Computed values

* NaTa3BS4 (Pm), no spin: r2SCAN meta-GGA formation energy -1.24 eV per atom
* trigonal Cr3CsO8 (P-3m1): r2SCAN+U volume 17.1 Å³ per atom [measured: Cr3CsO8 (Pnma): volume 15.12 Å³/atom (diffraction)]
* rhombohedral CdCs2GeI6 (R3m): r2SCAN meta-GGA density 4.69 g/cm³, energy above competing phases 37 meV/atom, cohesive energy 2.41 eV/atom
* triclinic B4Ga2O11Sr2 (P-1): r2SCAN meta-GGA density 4.34 g/cm³, energy above competing phases 46 meV/atom, cohesive energy 6.09 eV/atom
* monoclinic Co3H6Na (C2/m): r2SCAN meta-GGA formation energy -0.07 eV per atom
* tetragonal CoTa4Te4 (P4/m): r2SCAN+rVV10 volume 29.1 Å³ per atom
* tetragonal Co2Hf3W (P4/mmm): r2SCAN meta-GGA net magnetic moment 0.25 μB per atom
* orthorhombic GdGePt (Pnma): r2SCAN meta-GGA largest atomic moment 7.06 μB, magnetisation 0.00 T, size of the spin polarisation at Fermi level 0.0 %, lead of parallel spins over the best other order -7 meV per magnetic atom
* hexagonal Ni3Sn: r2SCAN meta-GGA bulk modulus 187 GPa
* rhombohedral AlCo3Lu2 (R-3m): r2SCAN meta-GGA (remark: the magnetic order is undecided) net magnetic moment 0.64 μB per atom
* chalcopyrite-type zinc germanium phosphide: r2SCAN meta-GGA density 4.17 g/cm³, energy above competing phases -42 meV/atom, cohesive energy 3.32 eV/atom [measured: density 4.175 g/cm³ (chalcopyrite)]
* orthorhombic NiO3Rb2 (Cmcm): r2SCAN meta-GGA share of O p in the valence edge 58 %
* tetragonal Cl5PbTl3 (P41): r2SCAN+rVV10 formation energy -1.30 eV per atom
* orthorhombic GaYb (Cmcm): r2SCAN meta-GGA formation energy -0.60 eV per atom
* antifluorite sodium oxide: DFT (PBE) bulk modulus 45 GPa [measured: bulk modulus 55.6 GPa (synchrotron powder X-ray diffraction in a diamond anvil cell)]
* tetragonal CsFO5Ru2 (I41md): r2SCAN meta-GGA net magnetic moment 0.00 μB per atom
* orthorhombic CoCs2O3 (Cmcm), pH: 14: a Pourbaix diagram (r2SCAN+U, with tabulated energies of ions and oxides) driving force to decompose in water at pH 14 and 1.6 V 0.41 eV per atom, share of its atoms other than O and H that dissolve or leave as gas at pH 14 and 1.6 V 67 %, volume of the solids with oxygen that it turns into at pH 14 and 1.6 V, over its own 0.2
* hexagonal BBeFe (P-62m): r2SCAN meta-GGA density 5.50 g/cm³, cohesive energy 5.13 eV/atom, states at Fermi level 0.174 per eV per atom
* monoclinic EuNa2O4Sc (Cm): r2SCAN meta-GGA net magnetic moment 0.75 μB per atom
* Mg4VO5 (R-3m): r2SCAN meta-GGA bulk modulus 171 GPa
* Co3Be2Si (Immm): r2SCAN meta-GGA density 6.81 g/cm³, energy above competing phases -16 meV/atom, cohesive energy 4.84 eV/atom, states at Fermi level 0.24 per eV per atom
* hexagonal Be4F6O (P63mc): DD-r2SCANH excess of the least direct gap over the band gap by DD-r2SCANH 0.00 eV
* orthorhombic Cs2LiS4V (Fddd): r2SCAN+rVV10 density 3.13 g/cm³, energy above competing phases -32 meV/atom, cohesive energy 3.97 eV/atom
* orthorhombic silver sodium nitrite (NaAg(NO2)2) (Fdd2): r2SCAN meta-GGA formation energy -0.55 eV per atom
* monoclinic AgO8P2Ti (C2/m): r2SCAN meta-GGA net magnetic moment 0.00 μB per atom
* tetragonal CrFeO4Zn (P-4m2): r2SCAN meta-GGA largest atomic moment 3.90 μB, magnetisation 0.00 T, lead of parallel spins over the best other order -52 meV per magnetic atom
* monoclinic F4InNa (P2/c): HSE06 hybrid DFT formation energy -2.74 eV per atom
* alpha-beryllium iodide (Ibam): r2SCAN+rVV10 volume 34.0 Å³ per atom [measured: volume 34.29 Å³/atom (diffraction)]
* monoclinic NiO6Rb3 (C2/c): r2SCAN+U largest atomic moment 0.78 μB, magnetisation 0.17 T, lead of parallel spins over the best other order 180 meV per magnetic atom
* cubic Hf2InMn (Fm-3m): r2SCAN meta-GGA calculated band gap 0.00 eV
* orthorhombic Ce2CrN3 (Immm): DFT (PBE) net magnetic moment 0.00 μB per atom
* α-titanium nitride iodide: HSE06 hybrid DFT calculated band gap 0.54 eV